When unstrained Mg3Sb2 (trigonal, CaAl2Si2-type, P-3m1) is measured, a = 4.562, c = 7.229 Å (299.45 K, synchrotron powder XRD). When unstrained Mg3Sb2 (α, P-3m1) is measured, the density is 4.088 g/cm³. α-magnesium antimonide (uniaxial strain ε = +0.5% along [0001]) was studied in DFT-r2SCAN, where its lattice constant a equals 4.563 Å, its lattice constant c equals 7.281 Å, its density equals 4.002 g/cm³, its mean distance to the nearest neighbour equals 2.880 Å, its shortest distance from Sb to its first shell of neighbours equals 2.821 Å and its longest distance from Sb to its first shell of neighbours equals 3.116 Å.